Computed values

## fcc Co, ferromagnetic (111) planes stacked antiferromagnetically
GGA-PBEsol results
remark: doubtful
energy relative to the ferromagnetic start: 126.7 meV per Co atom

## B1 Li1 Se2 (Cm), at 5 gigapascals
AM05 results
calculated band gap: 0.00 eV

## Mo1 Re3 S4 Te4 (R3m), biaxially strained by +3% in the (0001) plane
r²SCAN results
remark: doubtful: it includes the strain energy of another functional's geometry
energy relative to the unstrained cell: 22.20 meV/atom

## ordered Hf0.75Zr0.25O2 (Amm2), [100] axis strained uniaxially by -1.6%
GGA-PBEsol results
calculated band gap: 4.29 eV

## Cd2 Hg1 S3 (I-4m2), +2% equibiaxial strain in (001), other strain components zero
PET-OMat-S+D3(BJ) (machine-learned potential) results
remark: without LO-TO splitting
top optical phonon: 261 cm-1

## Te (Pm-3m), +1.12% shear strain between [100] and [001]
PET-OMat-S (machine-learned potential) results
energy relative to the unstrained cell: 0.100 meV/atom
shear stress: 0.102 GPa

## K3CaNi2F9 (P4/mmm)
PBE+U results
energy of formation: -3.00 eV/atom

## Bi2 Ge3 Te6 (R3m), +1.6% equibiaxial strain in (0001), other strain components zero
rev-vdW-DF2 results
mean distance to the nearest neighbour: 2.982 Å
shortest distance from Te to its first shell of neighbours: 2.864 Å
longest distance from Te to its first shell of neighbours: 3.329 Å

## Pt1 S2 (P-3m1), [1-100] axis strained uniaxially by -0.8%
LDA results
lowest optical phonon at the zone centre (negative if imaginary): 297.0 cm⁻¹

## Ge1 Pt6 Si2 (P-62m)
PET-OMAD-S (machine-learned potential) results
bulk modulus: 210 GPa

## Bi1 I1 Te1, two-dimensional (2D) nanosheet
HSE06@PBE results
calculated band gap: 2.05 eV

## ordered W0.5Mo0.5S2, two-dimensional (2D) nanosheet, -1.5% in-plane uniaxial strain perpendicular to the shortest lattice vector
LDA results
ionization energy: 6.10 eV

## defect chalcopyrite CdGa2Se4, +4.5% equibiaxial strain in (001), other strain components zero
PET-OMAD-S (machine-learned potential) results
energy relative to the unstrained cell: 21.51 meV/atom
mean in-plane stress, positive in tension: 2.777 GPa

## Ni4Si3Ge (Pm), -1.2% biaxial strain in the (010) plane
MACE-MPA-0 (machine-learned potential) results
energy relative to the unstrained cell: 1.323 meV/atom
mean in-plane stress, positive in tension: -1.397 GPa

## ordered InGa0.5Al0.5O3 (P-6m2), at 9 gigapascals
SevenNet-l3i5 (machine-learned potential) results
remark: without LO-TO splitting
top optical phonon: 719 cm-1

## ordered Ge2.5Si0.5N4 (I-4), under +6.75% shear between [100] and [001]
GGA-PBE results
remark: without LO-TO splitting
top optical phonon: 865 cm-1

## SnPbSeTe, sheet
rev-vdW-DF2 results
calculated smallest direct gap: 0.486 eV

## B2 C1 Cr4 Ga1 (P63/mmc)
GGA-PBE results
lattice constant a: 2.901 Å
lattice constant c: 22.18 Å

## WCu (P4/mmm), -2% biaxial strain in the (001) plane
r²SCAN results
density of states within about 0.2 eV of the Fermi level: 0.671 states/eV per atom
mean Fermi velocity: 5.568 10⁵ m/s

## cubic Heusler Mn3Ge (Fm-3m)
GGA-PBE results
remark: doubtful
volume: 11.9 Å³/atom

## BiSbSeTe2 (Cm)
PET-OMAD-S+D3(BJ) (machine-learned potential) results
energy relative to the C2/m order with 56% unlike pairs: 0.931 meV/atom

## W2MoO9 (Cmmm), +1.2% biaxial strain in the (001) plane
GGA-PBE results
remark: doubtful: the gap is so narrow that the bands may be inverted
hole mass (harmonic mean over directions): 1.937 m_e

## 3C-SiC (F-43m), at 4 gigapascals
SevenNet-l3i5 (machine-learned potential) results
volume: 10.3 Å³/atom
measured: SiC (F-43m) at ambient pressure: volume = 10.35 Å³/atom (diffraction)

## ZrWN2 (P-6), -3% biaxial strain in the (0001) plane
rVV10 results
density of states within about 0.4 eV of the Fermi level: 0.156 states/eV per atom

## Ge1 Pb1 (P63mc), biaxially strained by -0.75% in the (11-20) plane
r²SCAN results
density of states within about 0.2 eV of the Fermi level: 0.102 states/eV per atom
energy relative to the unstrained cell: 1.079 meV/atom
mean in-plane stress, positive in tension: -0.650 GPa

## Cd3 Cu5 O8 (Imm2), constrained to the Cd3Sn5O8 lattice
LDA results
density of states within about 0.4 eV of the Fermi level: 0.397 states/eV per atom
largest spin moment on one atom: 0.001 μB

## Al1 In2 P2 Sb1 (Imm2), [001] axis strained uniaxially by -1%
r²SCAN results
volume: 26.7 Å³/atom

## Al1 Ga1 Sr1 Te4 (I222)
LDA results
remark: doubtful
calculated band gap: 0.66 eV

## NaLaZr2O6 (Imm2)
GGA-PBEsol results
energy relative to the Amm2 structure: -22.08 meV/atom

## Bi1 Nb1 Sr2 Te6 (P-3m1)
MACE-MPA-0 (machine-learned potential) results
lowest optical phonon at the zone centre (negative if imaginary): -52.32 cm⁻¹

## ordered Zr0.8Ti0.2N (C2/m), biaxially strained by +3% in the (001) plane
GGA-PBE results
density of states within about 0.2 eV of the Fermi level: 0.399 states/eV per atom
mean in-plane stress, positive in tension: 13.23 GPa

## Ag1 As1 I1 In1 (R3m), biaxially strained by -1.5% in the (11-20) plane
LDA results
volume: 29.3 Å³/atom